{"compound": "cubic ordered GeHf0.5Ti0.5O3", "space_group": "Fm-3m", "method": "GW (G₀W₀@PBE)", "calculated minimum direct energy gap [eV]": 1.869}
{"compound": "rhombohedral ordered LiTa0.5Nb0.5O3", "space_group": "R-3", "system": "-2% biaxial strain in the (0001) plane", "method": "DFT-PBEsol", "out-of-plane strain normal to (0001) [%]": 1.482}
{"compound": "trigonal ordered InSe0.75S0.25", "space_group": "P3m1", "method": "WC", "hole effective mass (harmonic mean over directions) [mₑ]": 0.141}
{"compound": "orthorhombic CrO4Sr2", "space_group": "Fmmm", "method": "PET-OMat-S (machine-learned potential)", "remark": "not the ground state", "average volume per atom [Å3/atom]": 13, "measured": "CrO4Sr2 (Pna21): volume = 14.80 Å³/atom (diffraction)"}